Calculated properties

Formula, Symmetry, System, Method, Remark, Result, lab value
Cu6Ga2N, Fm-3m, -, HSE12s, doubtful, density of states within about 0.2 eV of the Fermi level 0.272 states/eV per atom, -
HfWGaC, P-3m1, -, PET-OMAD-S (machine-learned potential), -, lowest optical phonon at the zone centre (negative if imaginary) 58.69 cm⁻¹, -
KZrF5, Immm, -1.5% equibiaxial strain in (001), PBEsol, -, static permittivity 7.9, -
Ga3AlN3Sb, Cm, -, r2SCAN+D4, -, density of states within about 0.2 eV of the Fermi level 0.026 states/eV per atom, -
ZnGa4P4S, R3m, +1.5% biaxial strain in the (11-20) plane, MACE-MPA-0 (machine-learned potential), -, "energy relative to the unstrained cell 4.252 meV/atom; mean in-plane stress, positive in tension 2.163 GPa", -
FrCsPb2F6, Fm-3m, -, r2SCAN, -, hole mass (harmonic mean over directions) 0.363 m_e; highest zone-centre vibration of the computed cell 425.7 cm⁻¹, -
barytocalcite Ba0.5Ca0.5CO3, -, -, r2SCAN, -, volume 13.3 Å³/atom, volume = 13.32 Å³/atom (diffraction)
LaBiO2S, I4mm, -, MACE-MPA-0+D3(BJ) (machine-learned potential), -, volume 18.3 Å³/atom, -
Nd2AuZnSi2, P-6m2, external pressure of 2 GPa, HSE03, "doubtful: the run may have ended in a false, metastable or unconverged electronic or spin state", largest spin moment on one atom 3.524 μB, -
ordered Ta0.5Nb0.5As0.5P0.5, Pmm2, -, r2SCAN, -, calculated band gap 0.00 eV, -
In2Ge2O7, P21/c, -, HSE06, -, calculated band gap 3.76 eV, In2Ge2O7 (C2/m): band gap = 4.43 eV
TiNbAlC, P-6m2, -, PET-OMAD-S (machine-learned potential), -, shear modulus (Hill average) 105.1 GPa; Young's modulus (Hill average) 254.3 GPa; elastic constant C11 280.4 GPa; elastic constant C12 77.13 GPa; elastic constant C13 81.89 GPa; elastic constant C33 272.1 GPa, -
Mn2PtSn, F-43m, -, PBEsol, not the ground state, energy of formation -0.01 eV/atom, -
ordered Al0.5Ga0.5P0.375As0.5Sb0.125, Pm, -, GFN1-xTB (tight binding), -, bulk modulus 65 GPa, -
K2Pb2S3, C2/m, -, PBEsol, -, energy of formation -0.77 eV/atom, -
ordered Mg0.5Cd0.25Zn0.25O, R3m, -, PBEsol, -, energy of formation -1.96 eV/atom, -